{"formula": "Ga₆Ca₄O₁₃", "sg": "I4̄3m, No. 217", "xc": "HSE06 hybrid DFT", "computed band gap [eV]": 4.81}
{"formula": "Mg₂GeO₄", "sg": "Cmc2₁, No. 36", "experiment": "Mg2GeO4 (Fd-3m): highest zone-centre phonon 777 cm⁻¹ (powder, Raman)", "xc": "MACE-MPA-0+D3(BJ) (machine-learned potential)", "remark": "without LO-TO splitting", "highest zone-center phonon [cm-1]": 706}
{"formula": "ZnMg₆O₇", "sg": "I4/mmm, No. 139", "case": "+2.4% biaxial strain parallel to (110)", "xc": "GGA-PBEsol", "remark": "without LO-TO splitting", "highest zone-center phonon [cm-1]": 620}
{"formula": "ZnHg₂Cd₂S₅", "sg": "I4̄m2, No. 119", "case": "-0.5% biaxial strain parallel to (001)", "xc": "HSE06 hybrid DFT", "remark": "without LO-TO splitting", "highest zone-center phonon [cm-1]": 301}
{"formula": "InScN₂", "sg": "Pmmn, No. 59", "xc": "DD-r2SCANH", "computed smallest direct gap [eV]": 3.150}
{"formula": "Al₃NiCo₂", "sg": "C2/m, No. 12", "xc": "HSE06 hybrid DFT", "density of states within about 0.2 eV of the Fermi level [states/eV per atom]": 0.220}
{"formula": "Ni₂Si", "sg": "Fm3̄m, No. 225", "experiment": "Ni2Si (Pnma): formation enthalpy -33.6 kcal/mol (298 K)", "xc": "DFT-LDA", "formation energy [eV/atom]": -0.45}
{"formula": "HgRb₂GeSe₄", "sg": "I4̄2m, No. 121", "xc": "PET-OMAD-S (machine-learned potential)", "elastic constant C44 [GPa]": 6.69, "Poisson's ratio (Hill average)": 0.291, "longitudinal speed of sound in a polycrystal [km/s]": 2.519, "transverse speed of sound in a polycrystal [km/s]": 1.368, "elastic Debye temperature [K]": 148.2}
{"formula": "AlIn₂NAs₂", "sg": "I4̄m2, No. 119", "case": "+0.5% biaxial strain parallel to (001)", "xc": "WC", "computed band gap [eV]": 0.00}
{"formula": "Ga₂CuZr", "sg": "P4/nmm, No. 129", "xc": "mBEEF", "volume [Å³/atom]": 16.3}
{"formula": "Al₃Os₂Ca", "sg": "P4/mmm, No. 123", "xc": "SevenNet-0 (machine-learned potential)", "formation energy [eV/atom]": -0.35}
{"formula": "TiB", "sg": "Pnma", "xc": "PBEsol+DMFT", "largest lasting moment of a d shell in the paramagnet [μB]": 0.099, "largest instantaneous moment of a d shell [μB]": 1.576, "mass enhancement of the quasiparticles": 1.143}
{"formula": "L12 GaFe₃", "case": "+3% shear deformation between [001] and [110]", "xc": "PET-OMat-S (machine-learned potential)", "remark": "without LO-TO splitting", "highest zone-center phonon [cm-1]": 283}
{"formula": "Al₃NiTa₂", "sg": "P6₃/mmc, No. 194", "xc": "GGA-PBEsol", "bulk modulus [GPa]": 180}
{"formula": "CoMoNb₂", "sg": "P4/mmm, No. 123", "case": "+3.6% [001] uniaxial strain", "xc": "HSE06 hybrid DFT", "density of states within about 0.2 eV of the Fermi level [states/eV per atom]": 0.547, "spin polarisation near the Fermi level [%]": 49.24, "largest spin moment on one atom [μB]": 1.910, "energy relative to the unstrained cell [meV/atom]": 17.25, "uniaxial stress, positive in tension [GPa]": 8.881}
{"formula": "Co₂Mo", "sg": "Fd3̄m, No. 227", "xc": "SevenNet-0 (machine-learned potential)", "longitudinal speed of sound in a polycrystal [km/s]": 6.021, "transverse speed of sound in a polycrystal [km/s]": 2.567, "elastic Debye temperature [K]": 374.9}